Computed values

We ran r²SCAN+D4 on K₂NaH₃F₆ in C2/m and found that its atomic volume is 14.8 A^3/atom. When SrZn2 in Imma (on the lattice of SrAl2) is calculated with r2SCAN, the mean NN distance is 2.922 Å and the average of the 4 shortest interatomic distances from the Zn site is 2.813 Å. When NbMo₄Pt₂Cu in P4̄m2 is calculated with HSE06, the computed energy band gap is 0.00 eV. When AuNCO in Cmcm (on the lattice of AgNCO) is calculated with PBE0, the computed energy band gap is 2.36 eV. When Ge₆SiC in P3m1 (+1.5% biaxial strain in the (0001) plane) is calculated with HISS, the mean density of states in a window of roughly ±0.2 eV centred on E_F is 0.047 states/eV per atom, the strain-induced change in total energy is 5.902 meV per atom and the ⟨σ_∥⟩ (tension positive) is 3.161 GPa. When TaW₂Ti₂ in I4/mmm is calculated with MACE-MPA-0 (machine-learned potential) (remark: without LO-TO splitting), the maximum zone-center phonon frequency (no LO-TO splitting) is 213 cm⁻¹. When KAgF2 in P63/mmc (-3% biaxial strain in the (11-20) plane) is calculated with r2SCAN (remark: without LO-TO splitting), the maximum zone-center phonon frequency (no LO-TO splitting) is 358 cm⁻¹. We ran LDA on O1-NiO2 in P-3m1 (+4.5% shear strain between [11-20] and [0001]) (remark: doubtful: it relaxed to a cell whose proportions differ from the given one's by over 8%; without LO-TO splitting) and found that its maximum zone-center phonon frequency (no LO-TO splitting) is 667 cm⁻¹. When Cu3Au-type PdCu₃ (at 3 GPa) is calculated with PET-MAD-S 1.6 (machine-learned potential), the atomic volume is 12.1 A^3/atom. Measurements on PdCu3 (Pm-3m) at ambient pressure find a volume of 12.56 Å³/atom (diffraction). We ran HSE06 on Ga₂SiS in I4̄2d and found that its elastic tensor component C33 is 108.2 GPa, its elastic tensor component C44 is 50.35 GPa, its ν_H is 0.252, its longitudinal sound speed in the polycrystalline material is 5.639 km s⁻¹, its polycrystalline shear wave velocity is 3.246 km s⁻¹ and its Debye temperature from elastic constants is 384.7 K. When TeSe₂ in Fdd2 is calculated with vdW-DF-cx, the computed energy band gap is 0.27 eV. We ran PBEsol on RbAgSi₂ in P4/mmm and found that its elastic tensor component C44 is -0.95 GPa. We ran PET-MAD-S 1.6 (machine-learned potential) on Ag3SO4F in P-43m (at 8 GPa) and found that its atomic volume is 12.7 A^3/atom. When WSnO₄ in Cmmm is calculated with PET-OMat-S (machine-learned potential) (remark: doubtful: it relaxed to a cell whose proportions differ from the given one's by over 8%), the atomic volume is 12.5 A^3/atom. Measurements on WSnO4 (Pnna) find a volume of 13.65 Å³/atom (diffraction). When Rh₂Cu₃ in I4/mmm (at 4 GPa) is calculated with PBEsol, the atomic volume is 12.1 A^3/atom. We ran BLYP on Nb₂PtPd₃ in Pmm2 and found that its mean density of states in a window of roughly ±0.2 eV centred on E_F is 0.675 states/eV per atom. When KLiPdCl₆ in P312 (-0.8% biaxial strain in the (11-20) plane) is calculated with PET-OMat-S (machine-learned potential), the strain-induced change in total energy is 0.239 meV per atom and the ⟨σ_∥⟩ (tension positive) is -0.176 GPa. When Ni2CuGa in P4/mmm is calculated with r2SCAN, the wavenumber of the lowest-lying optical phonon at the Brillouin zone centre (negative if imaginary) is 159.1 cm⁻¹. When cupric oxide in P4₂/mmc (+2.4% uniaxial strain along [001]) is calculated with r2SCAN, the lattice constant a is 2.863 Å, the unit-cell parameter c is 5.249 Å, the D_calc is 6.139 g/cc, the mean NN distance is 1.942 Å, the shortest bond length from O to its first coordination sphere is 1.942 Å and the maximum distance from O to its first-shell neighbors is 1.942 Å. As measured, unstrained CuO (C2/c) has a density of 6.5 g/cm³ (298 K). We ran SG4 on CdPbSe₂ in Pmc2₁ and found that its average high-frequency dielectric constant is 8.431 and its long-wavelength refractive index n_∞ averaged over polarisation directions is 2.904. When Ba4Hf3TiO12 in Amm2 is calculated with MACE-MPA-0 (machine-learned potential), the Hill shear modulus is 90.56 GPa, the Hill-averaged Young's modulus is 224.8 GPa, the ν_H is 0.241, the longitudinal sound speed in the polycrystalline material is 5.935 km s⁻¹, the polycrystalline shear wave velocity is 3.465 km s⁻¹ and the Debye temperature from elastic constants is 468.3 K. We ran HSE06 on Sc₄S₄TeSe in C2/m and found that its computed direct band gap is 2.217 eV. We ran r²SCAN+SOC on CaAuZn₂Pb in I4mm and found that its atomic volume is 22.0 A^3/atom. We ran PBEsol on CsTlSiCl₅Br in Imm2 and found that its formation energy is -1.35 eV/atom.